Simulation summary

formula; symmetry; case; functional; remark; result; lab value
TiAu4In; #47; -; r2SCAN with spin–orbit coupling; -; m_orb(Ti) for M ∥ c 0.065 μB; -
eulytite-type Bi4Ge3O12 (110) with a tetragonal NbP (103) overlayer; -; -; r2SCAN+rVV10 with HSE06 band edges; this method failed a lab check: a barrier's change between two metals on one substrate; n-SBH 1.65 eV; -
CsEu2F7; C2/m; -; r²SCAN; -; "mean Bader basin volume V_Bader of Cs 36.1 Å^3; mean Bader basin volume V_Bader of Eu 14.8 Å^3; mean Bader basin volume V_Bader of F 16.7 Å^3"; -
YMgCo; #189; -; r²SCAN; -; Curie–Weiss temperature 68 K; -
Ca2Mg2CuP3; P63/mmc; -; r2SCAN with spin–orbit coupling; The undoped crystal's own electrons and holes change the coefficient by 10 μV/K or more up to 10¹⁹ per cm³ at 900 K, and the second set's often at heavier doping and lower temperature too. Those values hang on the gap, and on giving electrons and holes the same relaxation time. r2SCAN usually makes a gap too narrow. HSE06 gives these bands a gap of 1.15 eV; "intrinsic S at T = 600 K (DOS scattering model) 135 uV/K; intrinsic S at T = 900 K (DOS scattering model) 177 uV/K"; -
CsAs4F13; #82; -; r²SCAN; -; "u_rms of Cs along c at 298 K 0.146 Å; rms displacement of Cs perpendicular to c at 298 K 0.212 Å; u_rms of As along c at 298 K 0.166 Å; rms displacement of As perpendicular to c at 298 K 0.155 Å; u_rms of F along c at 298 K 0.202 Å; rms displacement of F perpendicular to c at 298 K 0.202 Å"; -
1L PbI2 in contact with NiSi2 (111); -; -; r2SCAN+rVV10 with HSE06 band edges; this method failed a lab check: a barrier's change between two contacts, against spectra; n-SBH 0.104 eV; -
KHfS2F; #11; antisite F on the S sublattice, lattice site 2e (0.66, 0.25, 0.37), growth environment where the defect forms most readily; r2SCAN with HSE06 band edges; further charges may be stable; formation energy for EF in the middle of the band gap -0.29 eV; -
La2CoNiC; #123; -; r2SCAN with spin–orbit coupling; -; "magneto-crystalline anisotropy energy density K_MCA 0.095 MJ/m³; MCA energy 0.059 meV per magnetic atom"; -
MoN–AlAs (001) interface; -; -; r²SCAN; -; interfacial energy -0.50 J/m^2; -
K2NaNiF6; I4/mmm; -; r2SCAN+U; -; "valence-band hole effective mass within the ab plane 13 m₀; hole effective mass along c 4.9 m₀"; -
SiGe (Ge content 28.125%)/SiSn (Sn content 9.375%) interface, strained to Si (001); -; -; HSE06 with spin–orbit coupling; the electron barrier from the first layer into the second missed its lab check; valence band discontinuity ΔEv (positive if higher in Si0.71875Ge0.28125) -0.035 eV; -
Li2PtGa2; #166; -; r²SCAN; -; "Pt-site Vzz 5.95 ×10²¹ V/m²; Pt-site field-gradient asymmetry parameter 0.00"; -
AgSn4(PO4)6; P-1; at 300 K; r²SCAN; -; "4ph percentage of the scattering rate of heat-carrying modes 13; percentage of κ_lat carried by phonon coherences 23"; -
Hf6IrSn; #148; -; r²SCAN; -; "Hf-site Vzz -16.3 ×10²¹ V/m²; Hf-site field-gradient asymmetry parameter 0.65; Hf quadrupolar coupling constant CQ (absolute value) 1327 MHz; highest zero-field quadrupole resonance frequency of the Hf nuclei 272 MHz; Ir-site Vzz -11.7 ×10²¹ V/m²; Ir-site field-gradient asymmetry parameter 0.00"; -
Y2PtGe6; Cmce; -; r²SCAN; -; "Pt-site Vzz -10.4 ×10²¹ V/m²; Pt-site field-gradient asymmetry parameter 0.16"; -
Li2AgNpSe4; #10; -; r²SCAN; -; resistivity–mean free path product along the worst axis 74.5 ×10⁻¹⁶ Ω m²; -
Sb3Te2S2; #12; -; r2SCAN+rVV10; -; "lowest-energy plasmon 16.60 eV; bandwidth of hyperbolic dispersion 0.59 eV"; -
Ba3V2O8; R-3m; Si on V's site, in the growth that favours it most; r2SCAN with HSE06 band edges; -; "formation energy E_f of the defect with charge 0 for a Fermi level at the top of the valence band 1.53 eV; formation energy E_f of the defect with charge -1 for a Fermi level at the top of the valence band 2.98 eV"; -
V5Mn4Rh; #123; -; r2SCAN with spin–orbit coupling; -; m_orb(Rh) for M ∥ c 0.028 μB; -
Ca3HfZr2N6; #12; Pr on the Ca site, Wyckoff 2a (0, 0, 0), at the chemical potential limit that most favors the defect; r2SCAN with HSE06 band edges; further charges may be stable; formation energy for EF in the middle of the band gap -0.67 eV; -
hcp Dy; #194; -; HSEsol; -; V/N 31.5 A^3/atom; volume 31.53 Å³/atom (49 K, diffraction)
CdAl4Sb4S; #160; -; r2SCAN+rVV10; -; "u_rms of Cd along c at 298 K 0.117 Å; rms displacement of Cd perpendicular to c at 298 K 0.138 Å; u_rms of Al along c at 298 K 0.109 Å; rms displacement of Al perpendicular to c at 298 K 0.111 Å; u_rms of Sb along c at 298 K 0.104 Å; rms displacement of Sb perpendicular to c at 298 K 0.105 Å"; -
HfTiNbPt; P4mm; -; r²SCAN; -; "Pt-site Vzz -30.2 ×10²¹ V/m²; Pt-site field-gradient asymmetry parameter 0.00"; -
theta-Al2O3; -; pair made of Si on the Al site and an O-site vacancy; HSE; "some electrons of Si_Al–v_O(-4) may be the host's own; Si_Al–v_O(-4) may not be converged"; "metastable (3−/4−) defect level above the top of the valence band 6.29 eV; metastable (3−/4−) defect level below the bottom of the conduction band 0.29 eV"; -
monoclinic Bi2O3 (10-1) with a tetragonal YSi2 (101) overlayer; -; -; r2SCAN+rVV10 with HSE06 band edges; this method failed a lab check: a barrier's change between two metals on one substrate; n-SBH 0.37 eV; -
BaTi2O5; Pnma; Pm on Ba's site, in the growth that favours it most; r2SCAN with HSE06 band edges; further charges may be stable; "formation energy E_f of the defect with charge +1 for a Fermi level at the top of the valence band -3.18 eV; formation energy E_f of the defect with charge 0 for a Fermi level at the top of the valence band 0.85 eV"; -
Pt3B; #44; -; r²SCAN; -; B-site Vzz -0.30 ×10²¹ V/m²; -
Pd2AuGa; #69; 197Au Mössbauer spectrum; r²SCAN; -; "nuclear quadrupole splitting of Au -1.63 mm/s; Au-site Vzz -15.4 ×10²¹ V/m²; Au-site field-gradient asymmetry parameter 0.04"; -
Sr6GeN2; #12; -; r2SCAN+rVV10; -; "Ge-site Vzz 6.82 ×10²¹ V/m²; Ge-site field-gradient asymmetry parameter 0.83; Ge quadrupolar coupling constant CQ (absolute value) 32.3 MHz; highest zero-field quadrupole resonance frequency of the Ge nuclei 5.07 MHz; N-site Vzz -1.28 ×10²¹ V/m²; N-site field-gradient asymmetry parameter 0.36"; -
Ba2Zn2O2TeSe; P3m1; -; r²SCAN; -; hole-polaron mass m_pol 1.4 m₀; -
I-43d Y2C3(100) on P-6m2 LiPd(10-10); -; -; r2SCAN+rVV10; -; "interfacial work of separation 2.08 J/m^2; contact potential difference -0.24 eV"; -